Simulation summary

Calculations on Mg3Zn5S5Se3 in P3m1 with DFT-HSE06 yield a calculated maximum gap around the Fermi energy of 2.639 eV and a calculated ε(lowest unoccupied) − ε(highest occupied) of 2.639 eV.
Calculations on the indium gallium phosphide In2GaP3 in Cm, #8 with DFT-HSE06 yield a calculated maximum gap around the Fermi energy of 1.603 eV and a calculated ε(lowest unoccupied) − ε(highest occupied) of 1.603 eV.
With r²SCAN0, we obtain for neutral platinum on the titanium site (site 1 of 2) in titanium tin platinum sulfide Ti2SnPtS8 in P3m1, #156 (cell size N_atoms = 36) a calculated maximum gap around the Fermi energy of 1.882 eV and a calculated ε(lowest unoccupied) − ε(highest occupied) of 1.882 eV.
Calculations on BaCrS2 in P4/nmm with DFT-HSE06 yield a calculated maximum gap around the Fermi energy of 1.776 eV, a calculated ε(lowest unoccupied) − ε(highest occupied) of 1.776 eV and a max. atomic spin moment ms of 3.456 μB.
Calculations on sulfur on the bromine site in francium lutetium silver bromide Fr2LuAgBr6 in I4/mmm, #139 (substituted fraction x = 1/18) with DD-r²SCANH yield a calculated maximum gap around the Fermi energy of 3.893 eV, a calculated ε(lowest unoccupied) − ε(highest occupied) of 0.000 eV, a net spin magnetic moment per cell of 1 μB and a max. atomic spin moment ms of 0.682 μB.
Calculations on a neutral Te vacancy (site 2 of 3) in Cd2HgTe3 in P-4m2 (24-atom cell) with BLYP yield a calculated maximum gap around the Fermi energy of 0.777 eV and a calculated ε(lowest unoccupied) − ε(highest occupied) of 0.777 eV.
Calculations on a neutral cadmium vacancy (next to 6 Te) in Pb2CdSeTe2 in C2/m, #12 (cell size N_atoms = 36) with DFT-HSE06 (remark: doubtful: the cells may differ in a second way, such as a distortion that only some of them made, so their differences needn't come from the stated change) yield a calculated maximum gap around the Fermi energy of 0.639 eV.
Calculations on corundum-type In2O3 with DFT (LDA) yield a calculated maximum gap around the Fermi energy of 0.999 eV and a calculated ε(lowest unoccupied) − ε(highest occupied) of 0.999 eV. In the lab, it shows an optical gap of 3.08 eV (rhombohedral (corundum-type), from the matched diffraction card and hexagonal indexing, powder, UV-visible absorption).
Calculations on CdZn6Te7 in R3m with BLYP+D3 yield a calculated maximum gap around the Fermi energy of 0.874 eV and a calculated ε(lowest unoccupied) − ε(highest occupied) of 0.874 eV.
With DFT-PBEsol, we obtain for antimony on the selenium site in magnesium indium selenide MgIn2Se4 in Fd-3m, #227 (3.12% Sb doping) a calculated maximum gap around the Fermi energy of 0.309 eV and a calculated ε(lowest unoccupied) − ε(highest occupied) of 0.000 eV.
With DFT-HSE06, we obtain for the cadmium mercury zinc telluride CdHgZn2Te4 in P-4m2, #115 a calculated maximum gap around the Fermi energy of 1.304 eV and a calculated ε(lowest unoccupied) − ε(highest occupied) of 1.304 eV.
Calculations on Rb2MgCdF6 in P4/mmm with DD-r²SCANH yield a calculated maximum gap around the Fermi energy of 10.06 eV and a calculated ε(lowest unoccupied) − ε(highest occupied) of 10.06 eV.
Calculations on Pb substituting for Mg in Mg2C3 in C2/m (12.5% Pb) with evGW0@r²SCAN yield a calculated maximum gap around the Fermi energy of 1.847 eV and a calculated ε(lowest unoccupied) − ε(highest occupied) of 1.847 eV.
Calculations on InAl7As8 in R3m with DFT-HSE06 yield a calculated maximum gap around the Fermi energy of 1.579 eV and a calculated ε(lowest unoccupied) − ε(highest occupied) of 1.579 eV.
Calculations on oxygen on the fluorine site (site 1 of 3) in strontium manganese fluoride SrMnF5 in C2/c, #15 (substituted fraction x = 1/20) with DFT-r2SCAN (remark: not the ground state) yield a calculated maximum gap around the Fermi energy of 0.742 eV and a calculated ε(lowest unoccupied) − ε(highest occupied) of 0.742 eV.
Calculations on the magnesium beryllium carbide Mg15BeC32 in Immm, #71 with HISS yield a calculated maximum gap around the Fermi energy of 4.261 eV and a calculated ε(lowest unoccupied) − ε(highest occupied) of 4.261 eV.